DFT results

Within revPBE+D3(BJ), a 2D sheet of GeAsSe (Pnna) (3-layer slab) is found to have an electron affinity of 3.85 eV.
Within PET-MAD-S 1.6 (machine-learned potential), orthorhombic BaF2 (Pnma) is found to have an energy of formation of -4.21 eV per atom. Experiment gives BaF2 (Fm-3m) a formation enthalpy of -1209 kJ/mol (298 K, experimental value from the JANAF tables).
The (010) surface of ordered WGe0.5Si1.5 (Amm2) (film thickness 6.9 Å) was studied in PET-OMat-S (machine-learned potential), where its surface energy equals 1.89 J/m².
A film with its surfaces parallel to the (111) planes of Ni3Fe (approximately 10 Å thick, with Pt on the outermost Ni sites) was studied in GGA-PBE (remark: doubtful), where its net moment equals 1.13 μB per atom.
Within PET-MAD-S 1.6 (machine-learned potential), Ti2Nb2C3N (I4/mmm) is found to have an energy of formation of -1.10 eV per atom.
A neutral vacancy on the indium sublattice (V_In) in InCu3O2 (R-3m) (24 atoms/cell) was studied in revPBE, where its density of states within about 0.4 eV of the Fermi level equals 0.180 states/eV per atom.
A neutral hydrogen interstitial (H_i) in HfSiC2 (R3m) (28 atoms/cell) was studied in r2SCAN meta-GGA, where its largest shift of a host atom equals 0.142 Å.
monoclinic ZrO2 (P2_1/c) was studied in HSE06@PBE, where its calculated band gap equals 5.60 eV. Experimentally, it has a band gap of 5.5 eV.
Sn4Ge3Si5 (Cm) was studied in r2SCAN meta-GGA (remark: doubtful), where its calculated gap between filled and empty levels equals 0.317 eV.
Within GGA-PBEsol, ordered Sn0.5Ge0.5TiO4 (Pmmm) is found to have a mean distance from Sn to its 6 nearest neighbours of 2.027 Å.
Within GGA-PBEsol, a neutral vacancy on the cobalt sublattice (V_Co) in CoNiGe4 (R-3m) (24 atoms per supercell, pure elements as reference) is found to have a defect formation energy of 1.54 eV.
The (100) surface of ThOS (P4/nmm) (9.8 Å film) was studied in r2SCAN meta-GGA, where its mean distance to the nearest neighbour equals 2.511 Å, its distance between the film's outermost nuclei equals 8.509 Å and its shortest distance between two atoms equals 2.218 Å.
ordered Sn0.25Ge0.25Si0.5O2 (P3) was studied in GGA-PBEsol, where its volume equals 18.2 Å³ per atom.
Mg3Sn (P63/mmc) was studied in MACE-MPA-0 (machine-learned potential), where its bulk modulus equals 42 GPa.
A neutral vacancy on the nitrogen sublattice (V_N) in Zr3N4 (I4_1/amd) (28-atom cell, N-rich growth conditions) was studied in GGA-PBE, where its defect formation energy equals 3.01 eV.
The (110) surface of AlN (F-43m) (4.6 Å film) was studied in r2SCAN meta-GGA (remark: doubtful: it includes the strain energy of another functional's geometry), where its surface energy equals 2.62 J/m².
ZrSnS2Se2 (P2/m) was studied in DFT-LDA (remark: doubtful), where its density of states within about 0.4 eV of the Fermi level equals 0.182 states/eV per atom.
A substitutional arsenic impurity at the tellurium site (As_Te) in CdTe (Imm2) ((110)-oriented, in-plane biaxial strain of +1%, 1 of 16 sites doped) was studied in GGA-PBEsol, where its lattice constant a equals 4.493 Å, its lattice constant b equals 4.637 Å, its lattice constant c equals 6.558 Å, its mean distance from the doped site to its 4 nearest neighbours equals 2.590 Å and its change in volume per atom equals -1.183 %.
A 2D sheet of CdSiS3 (P3m1) (2-layer slab) was studied in GGA-PBEsol, where its calculated band gap equals 0.00 eV.
In2AlPAs2 (P3m1) was studied in MACE-MPA-0 (machine-learned potential), where its shear modulus (Hill average) equals 25.80 GPa, its Young's modulus (Hill average) equals 67.98 GPa, its elastic constant C11 equals 105.6 GPa, its elastic constant C12 equals 44.38 GPa, its elastic constant C13 equals 35.80 GPa and its elastic constant C33 equals 115.9 GPa.
Sn (I41/amd) was studied in GGA-PBEsol, where its volume equals 35.4 Å³ per atom. As measured, Sn (I4/mmm) has a volume of 29.51 Å³/atom (diffraction).
The (100) surface of CaMnSi (P4/nmm) (9.7 Å film) was studied in GGA-PBE (remark: doubtful: it includes the strain energy of another functional's geometry), where its surface energy equals 1.28 J/m².
Within GGA-PBE, a sheet of FeSe (P4/nmm) (1 layer) (remark: doubtful) is found to have a work function of 4.32 eV. Measurements on FeSe (P4/nmm) find a work function of 5.05 eV (on the (001) face, by laser photoemission, on a cleaved crystal).
Within r2SCAN+D3(BJ), a 2D sheet of ordered W0.5Mo0.5Se2 (Pmma) (number of layers: 1) is found to have a hole mass (harmonic mean over directions) of 0.507 m_e.
Within r2SCAN meta-GGA, NaLi3PbO4 (P-1) is found to have a calculated band gap of 1.93 eV.
The (11-20) surface of Cd2HgSeTe2 (P3m1) (film thickness 6.8 Å) was studied in DFT-LDA, where its calculated band gap equals 1.03 eV.
Pb substituting for Al (next to 1 Ga and 3 Se) in a sheet of Al2InGaTeSe3 (1 in 8) was studied in r2SCAN+rVV10, where its substitution energy equals 1.96 eV.
Within WC, a (001) film of NiCu6 (about 8 Å thick ({311} on the underlying cubic axes), with Ru for the outermost Cu) is found to have a net moment of 0.19 μB per atom.
A sheet of ScSbSe2Te (R3m) (1 layer) was studied in AM05 (remark: doubtful), where its electron affinity equals 4.75 eV.
Within GGA-PBEsol, the (11-20) surface of LiInTe2 (P3m1) (film thickness 9.0 Å) is found to have a mean distance to the nearest neighbour of 2.700 Å, a distance between the film's outermost nuclei of 7.822 Å and a shortest distance between two atoms of 2.617 Å.
ordered Sn0.5Ge0.5I2 (P2/m) was studied in DFT-LDA (remark: doubtful: it includes the strain energy of another functional's geometry), where its energy of mixing from GeI2 and SnI2 in the R-3m structure equals 7.158 meV/atom.
Within r2SCAN meta-GGA, the (10-10) surface of 211 MAX phase Nb2AlC (film thickness 13.4 Å) is found to have a work function of 4.06 eV.